First-principles data

When Mg2GeSiO6 [R3] is calculated with HSE03, the theoretical band gap is 6.34 eV. We ran HSE06 on chalcopyrite copper indium diselenide and found that its theoretical band gap is 0.64 eV. Measurements on it find a band gap of 1.04 eV (chalcopyrite, 300 K). We ran PBEsol on ordered InSb0.5As0.5 [P-4m2] (+1% biaxial strain in the (001) plane) and found that its theoretical band gap is 0.00 eV. Experiment gives InSb0.5As0.5 (alloy, zinc blende, F-43m) a band gap of 0.11 eV (film, 5 K, magneto-infrared transmission). We ran HSE06@PBE on ordered Zr0.75Hf0.25O2 [P-4m2] and found that its theoretical band gap is 6.17 eV. We ran PBEsol on 3C-silicon carbide [F-43m] (+1% biaxial strain in the (001) plane) and found that its theoretical band gap is 1.08 eV. Experiment gives unstrained SiC (3C, F-43m) a band gap of 2.2 eV (298 K). When GaB3P4 [P-43m] is calculated with PBE0, the theoretical band gap is 1.96 eV. We ran PBEsol on TiWO5 [Pmm2] (on the lattice of HfWO5) and found that its theoretical band gap is 0.40 eV. When Al2GaIn2Sb5 [Imm2] (+3% shear strain between [010] and [100]) is calculated with PBE (remark: doubtful: the gap is so narrow that the bands may be crossed or inverted), the theoretical band gap is 0.04 eV. When B3CoNi2 [C2/m] (at 1.5 GPa) is calculated with PBEsol, the theoretical band gap is 0.00 eV. When Ag3Zn [Cmmm] is calculated with LDA, the theoretical band gap is 0.00 eV. We ran SCAN on ordered WS1.25Se0.75 [Pm] (Pm order with 55% unlike pairs) and found that its theoretical band gap is 0.98 eV. When AlGaIn2S6 [R3] (R3 order with 75% unlike pairs) is calculated with HSE06+D3(BJ)-ATM, the theoretical band gap is 2.02 eV. When C5MoTa3V [R3m] (+0.5% biaxial strain in the (11-20) plane) is calculated with PBEsol, the theoretical band gap is 0.00 eV. When GaIn2N4Y [I-4] is calculated with PBE, the theoretical band gap is 1.15 eV. We ran RPBE on MnP-type tungsten phosphide (+2.25% biaxial strain in the (001) plane) and found that its theoretical band gap is 0.00 eV. When unstrained WP (B31, Pnma) is measured, the band gap is 0 eV (a metal, no gap). We ran HSE06@PBE on Cs6OCl4 [R-3c] (+2% biaxial strain in the (0001) plane) and found that its theoretical band gap is 3.27 eV. We ran mBJ on calcium tellurate [Cmcm] and found that its theoretical band gap is 4.66 eV. We ran HSE06@PBE on N8Si3Zr3 [R3] (+1.2% biaxial strain in the (0001) plane) and found that its theoretical band gap is 3.78 eV. We ran HSE06@PBE on β-tin monosulfide [Cmcm] (+2.4% uniaxial strain along [001]) and found that its theoretical band gap is 0.82 eV. When unstrained SnS (orthorhombic, Pnma) is measured, the band gap is 1.09 eV (300 K, direct). We ran PBEsol on CoMoSi [Amm2] (+1.5% uniaxial strain along [001]) and found that its theoretical band gap is 0.00 eV. When B3N4Sb [P-6m2] is calculated with rev-vdW-DF2, the theoretical band gap is 0.00 eV. We ran LDA+SOC on α-platinum dioxide [P-3m1] and found that its theoretical band gap is 1.24 eV. In the lab, PtO2 (P-3m1) shows a band gap of 1.8 eV (nanostructure, quoted from Jin et al.). When Cd2LaO6Sb [R-3] is calculated with GW (G₀W₀@PBEsol), the theoretical band gap is 3.16 eV. We ran HSEsol on BiGeSbTe4 [P2/m] and found that its theoretical band gap is 0.00 eV. In experiments on BiGeSbTe4 (trigonal, R-3m), the band gap is 0.2 eV. When Mo2SSe2Te [P3m1] (+1.6% biaxial strain in the (0001) plane) is calculated with LDA (remark: doubtful: the gap is so narrow that the bands may be crossed or inverted), the theoretical band gap is 0.10 eV. We ran GW (G₀W₀@PBE) on ordered AlSe0.25S0.75 [Pm] and found that its theoretical band gap is 2.78 eV. When MgZn3O4 [Amm2] (-2% uniaxial strain along [100]) is calculated with PBEsol, the theoretical band gap is 1.16 eV. When Mg0.25Zn0.75O (alloy, wurtzite, P63mc) is measured, the band gap is 3.8 eV (film, 300 K, optical absorption). When InGaN2 [P3m1] is calculated with HSE06, the theoretical band gap is 1.56 eV. In the lab, In0.5Ga0.5N (alloy, wurtzite, P63mc) shows a band gap of 1.75 eV (film, 295 K, optical absorption). We ran PBEsol on O3SrTa [Pm-3m] (on the lattice of SrRuO3) and found that its theoretical band gap is 0.00 eV. When ordered Hf0.25Ti0.75S2 [P-4m2] is calculated with PBE0, the theoretical band gap is 1.55 eV. When ordered Cs0.5K0.5I [P-3m1] is calculated with r2SCAN, the theoretical band gap is 4.40 eV. We ran PBEsol on BIn2N5Sc2 [Cm] and found that its theoretical band gap is 0.76 eV.